Calculated properties

* ScZnAlO4 (R3m), -2% biaxial strain in the (0001) plane: DFT (PBEsol) calculated E_gap 3.16 eV
* As4S3Se3, atomically thin sheet: HSE06 hybrid DFT calculated E_gap 1.19 eV
* GeSiO4 (I-4), +1.5% biaxial strain in the (001) plane: HSE06@PBE calculated E_gap 6.49 eV
* tetragonal Al8Mn4Ti (I4/mmm), +2.25% shear strain between [110] and [001]: DFT-LDA calculated E_gap 0.00 eV
* trigonal Zn2SSe (P3m1): GW (G0W0@PBE) calculated E_gap 2.43 eV
* In2GaSb3Te9, sheet: HSE06@PBE (remark: doubtful: the step to a band edge, which was taken from another method's bands, may not hold here) calculated E_gap 0.51 eV
* 8H-ZnS (P6_3mc): HSE06@PBE calculated E_gap 3.17 eV [measured: band gap = 3.83 eV (8H)]
* Mo2RhPt (Pmm2), -0.8% biaxial strain in the (100) plane: r2SCAN meta-GGA calculated E_gap 0.00 eV
* trigonal MoW3Se6Te2 (P3m1): PBE+D3(BJ) calculated E_gap 0.60 eV
* rhombohedral Zr3Ge3N8 (R3): HSE06@PBE calculated E_gap 3.37 eV
* antiperovskite InLa3N: r2SCAN meta-GGA calculated E_gap 0.00 eV
* rhombohedral Zn5S4Se (R3m), -2% uniaxial strain along [0001]: revTPSS calculated E_gap 1.94 eV
* orthorhombic Sn3GeO8 (Cmmm), +2% uniaxial strain along [010]: DFT (PBE) calculated E_gap 0.87 eV
* Hg2ClI (I4mm): rev-vdW-DF2 calculated E_gap 1.41 eV
* orthorhombic Al6ZnPd (Pmmm), -1% uniaxial strain along [100]: DFT (PBEsol) calculated E_gap 0.00 eV
* orthorhombic V2O5 (Pmmn), -1.2% biaxial strain in the (001) plane: r2SCAN meta-GGA calculated E_gap 2.21 eV [measured: unstrained V2O5 (orthorhombic layered (Pmmn)): optical gap = 2.3 eV (single crystal, 300 K, transmission EELS)]
* hexagonal Pd5La (P6/mmm): rev-vdW-DF2 calculated E_gap 0.00 eV
* In2GaAlSbAs3 (Pmm2), +1% uniaxial strain along [010]: GW (G0W0@PBE) calculated E_gap 0.68 eV
* trigonal In2Ge2O5 (P-3m1): HSE06 hybrid DFT calculated E_gap 1.05 eV
* SnHfS2Se2, atomically thin sheet, -1% uniaxial strain in its plane, at right angles to a shortest lattice vector: MS2 calculated E_gap 0.15 eV
* B1 LiH: DFT (PBEsol) calculated E_gap 2.75 eV
* γ-SnF2 (P41212): DFT (PBE) calculated E_gap 3.17 eV
* monoclinic Al8P3As5 (Pm), -2.4% uniaxial strain along [001]: HSE06@PBE calculated E_gap 1.85 eV
* YAl3O6 (R3): GW (G0W0@PBEsol) calculated E_gap 7.10 eV